DFT results

Formula; Space group; Case; Functional; Remark; Result; expt.
In4AlSb5; I-4m2; -; LC-ωPBE; -; calculated band-gap energy 4.7 eV; -
AlNiCo₂; P4/mmm; -; BEEF-vdW; -; average volume per atom 12 Å³ per atom; -
MoTeS4; P2/m; +1% biaxial strain in the (100) plane; r2SCAN+rVV10; without LO-TO splitting; maximum zone-center phonon frequency (no LO-TO splitting) 311 cm^-1; -
Nb4VCrC2N4; Cm; -; HISS; -; calculated band-gap energy 0.0 eV; -
Pd₂Ta; Immm; +3.6% biaxial strain in the (001) plane; PET-OMat-S (machine-learned potential); without LO-TO splitting; maximum zone-center phonon frequency (no LO-TO splitting) 200 cm^-1; -
strontium hexafluoroplumbate; R3̄m; -; DFT-r2SCAN; doubtful; hole effective mass m_h* harmonically averaged over directions 2.836 m_e; -
ZrCuAg; P4/nmm; -; r2SCAN+SOC; -; electronic density of states near the Fermi level (within about 0.2 eV) 0.482 states/eV per atom; -
Lu₄Ba₃O₉; R3; -; v2-sregTM; -; calculated band-gap energy 3.4 eV; band gap 5.64 eV (powder, diffuse reflectance)
MgBaAsCl; P4/nmm; -; DFT-PBEsol; -; ε_s 16; -
ScGeSbTe₄; R3m; +1.5% biaxial strain in the (0001) plane; optB86b-vdW; -; calculated band-gap energy 0.0 eV; -
Al₃Ir₃TiHf₂Mg₃; Imm2; -; DFT-PBEsol; -; lowest zone-center optical phonon frequency (negative if imaginary) 80.99 cm^-1; -
Sr2Cu; Pnnm; on the lattice of Sr2Au; DFT-HSE06; without LO-TO splitting; maximum zone-center phonon frequency (no LO-TO splitting) 127 cm^-1; -